Simulation summary

## Cs₂W₃O₉(TeO₃) (space group P6₃)
r²SCANh results
computed least direct gap: 3.96 eV

## Bi₂Hg₃S₂Cl₈ (space group C2/m)
rVV10 results
computed least direct gap: 2.78 eV
lab value: band gap = 3.26 eV (optical measurement)

## Na₃VB₆O₁₃ (space group P2₁2₁2₁)
PBE0 results
remark: it relaxed far from the starting structure
computed least direct gap: 6.18 eV

## kesterite Cu2ZnGeS4 (space group I-4)
HSEsol results
computed least direct gap: 2.04 eV
lab value: band gap = 2.25 eV (single crystal, spectroscopic ellipsometry at room temperature)

## Tl₂SnS₃ (space group C2/m), on the r2SCAN+rVV10 structure
G₀W₀@PBE results
computed least direct gap: 1.71 eV
lab value: band gap = 1.44 eV (monoclinic)

## CeN (space group Fm-3m)
r²SCAN0 results
computed least direct gap: 1.64 eV

## ferrosilite (FeSiO₃) (space group Pbca)
B3LYP results
computed least direct gap: 3.66 eV

## rutile TiO₂ (space group P4₂/mnm)
DFT (PBEsol) results
computed least direct gap: 1.86 eV
lab value: smallest direct gap = 3.2 eV (rutile)